Simulation summary

crystal  symmetry  system  functional  result  observed
NbSb2 (niobium antimonide)  C2/m  W at the Nb position (WNb), 8.33% W  DFT-PBE  a 10.34 Å; unit-cell edge length b 3.671 Å; cell parameter along the c axis 8.380 Å; average of the 9 shortest interatomic distances from the doping site 2.926 Å; relative change in volume per atom -0.451 %  -
SnSi3C2Ge2  P3m1  In substituting for Sn, 1 in 4  DFT (r2SCAN)  a 3.587 Å; cell parameter along the c axis 12.12 Å; average of the 3 shortest interatomic distances from the doping site 2.232 Å; relative change in volume per atom -0.419 %  -
Mg2ZnCl6 (magnesium zinc chloride)  -  Se at the Cl position (SeCl) (next to 1 Mg and 2 Zn) in a sheet, 1 in 18  DFT-PBE  a 3.651 Å; unit-cell edge length b 19.27 Å; vertical distance between the top and bottom atoms 2.862 Å; average of the 3 shortest interatomic distances from the doping site 2.540 Å; ΔA_atom/A_atom 2.302 %  -
Rb2NaFeF6  Fm-3m  -  DFT (r2SCAN)  a 8.422 Å  a = 8.462 Å (single crystal, 293 K, single-crystal X-ray diffraction)